Computed values

Calculations on Na₃BiZnS₄ (R3m, No. 160) with r²SCAN+rVV10 yield a volume of 21.6 Å³/atom.
With PBE, we obtain for hexagonal CsVCl₃ a volume of 28.7 Å³/atom. In the lab, it shows a volume of 26.79 Å³/atom (diffraction).
With r²SCAN+rVV10, we obtain for ordered YBr₀.₅Cl₂.₅ (P2₁/m, No. 11) a volume of 24.3 Å³/atom.
Calculations on SrCa₃FeO₅ (P2/m, No. 10) with r²SCAN+U yield a volume of 13.8 Å³/atom.
Calculations on Li₂AgB₂ (P6̄m2, No. 187) with r²SCAN yield a volume of 11.8 Å³/atom.
Calculations on Mg4FeO5 (Cm) with r²SCAN+U yield a volume of 9.5 Å³/atom.
Calculations on LuRhBi (P6̄2m, No. 189) with r²SCAN yield a volume of 21.4 Å³/atom.
With r²SCAN, we obtain for LiCa₂GdS₄ (I4/mmm, No. 139) a volume of 22.2 Å³/atom.
Calculations on LuY₂O₃Cl₃ (Pmmn, No. 59) with r²SCAN+D4 yield a volume of 18.1 Å³/atom.
With PBE, we obtain for CaLu2SnO6 (P-1) a volume of 14.2 Å³/atom.
Calculations on Mg(OH)₂·H₂O (C2, No. 5) with vdW-DF-cx yield a volume of 8.0 Å³/atom.
Calculations on BSO₄F (Cc, No. 9) with r²SCAN yield a volume of 11.3 Å³/atom.
With r²SCAN+rVV10, we obtain for Rb₂CuHgBr₆ (P2₁/c, No. 14) a volume of 31.2 Å³/atom.
With r²SCAN+D4, we obtain for TeClF5 (P-1) a volume of 17.6 Å³/atom.
Calculations on Ba₃Ca₃InBi₂ (P6̄2m, No. 189) with r²SCAN yield a volume of 39.0 Å³/atom.
Calculations on PbCoIO₆ (P312, No. 149) with r²SCAN+rVV10 yield a volume of 13.2 Å³/atom.